Computed values

| compound | symmetry | case | theory | remark | volume per atom [Å³ per atom] | experimental value |
|---|---|---|---|---|---|---|
| ZnSiPSb | Cc | - | MACE-MPA-0 (machine-learned potential) | - | 23 | - |
| Ti3CoPd2Ge3 | Amm2 | - | r2SCAN | - | 15 | - |
| AgYPo2 | Imma | - | PET-MAD-S 1.6 (machine-learned potential) | - | 31 | - |
| CF4 | C2/c | at 4 GPa | vdW-DF-C09 | - | 10 | CF4 (C2/c) at ambient pressure: volume 13.32 Å³/atom (diffraction) |
| ordered AlAs0.75Sb0.25 | P-4m2 | - | GFN1-xTB (tight binding) | - | 23 | - |
| Sb3Cl14Br | I4/m | - | PBEsol | - | 30 | - |
| LaAu4Sn3 | P4/mmm | - | PBEsol | - | 23 | - |
| TiPt2Se6 | C2/m | - | rev-vdW-DF2 | - | 22 | - |
| Cu6Ge | R-3m | - | PBEsol | - | 12 | - |
| B4N2PAs | Cm | - | PET-OMat-S (machine-learned potential) | - | 10 | - |
| CoPd7Si2 | I4/mmm | - | r2SCAN | - | 15 | - |
| PbZn7O8 | P3m1 | +4.5% biaxial strain in the (0001) plane | r2SCAN | - | 13 | - |
| ordered PbSnSe1.5Te0.5 | P4mm | - | PBEsol | - | 29 | - |
| Sr2CoPd3Al4 | P-4m2 | - | PET-OMat-S (machine-learned potential) | - | 20 | - |
| Hg4SnTe4Se | Cm | - | HSE06 | - | 35 | - |
| chalcopyrite CuGaS2 | - | -3% uniaxial strain along [110] | CHGNet 0.3.0 (machine-learned potential) | - | 19 | unstrained CuGaS2 (I-42d): volume 18.75 Å³/atom (diffraction) |
| ordered Cd0.625Hg0.375Se0.75Te0.25 | R3m | -1.5% uniaxial strain along [1-100] | MACE-MPA-0 (machine-learned potential) | - | 32 | - |
| MgIrNiIn | F-43m | - | PBEsol | - | 15 | - |
| Ca6SnSiO2 | P4/mmm | P4/mmm order with 67% unlike pairs | PBEsol | - | 21 | - |
| TiFeN | P4/nmm | - | r2SCAN | - | 11 | - |
| MgVSbO6 | Cm | - | r2SCAN | - | 12 | - |
| Ca2ZnSb2 | C2/m | - | SG4 | - | 26 | - |
| Ga2TeS | P3m1 | P3m1 order with 17% unlike pairs | rev-vdW-DF2 | - | 26 | - |
| ScInSn | Cmcm | - | r2SCAN | - | 23 | - |
| Bi2WO6 | C2/m | -3% biaxial strain in the (100) plane | r2SCAN | - | 14 | unstrained Bi2WO6 (C2/m): volume 14.40 Å³/atom (diffraction) |
| NOFCl2 | P21/c | - | r2SCAN+D3(BJ) | - | 19 | - |
| CrMn2Pt | Fm-3m | - | r2SCAN | doubtful: the run may have ended in a false, metastable or unconverged electronic or spin state | 15 | - |
| fergusonite YNbO4 | C2/c | - | PET-MAD-S 1.6 (machine-learned potential) | - | 12 | volume 12.22 Å³/atom (diffraction) |
| CoCuAl2 | I4/mmm | - | revTPSS | - | 12 | - |
| β-quartz SiO2 | - | - | LDA | - | 14 | volume 13.23 Å³/atom (diffraction) |
| W3Mo2Ru3 | Pm | at 10 GPa | MACE-MPA-0 (machine-learned potential) | - | 15 | - |
| RuFeIr4 | Pmmm | - | SevenNet-0 (machine-learned potential) | - | 14 | - |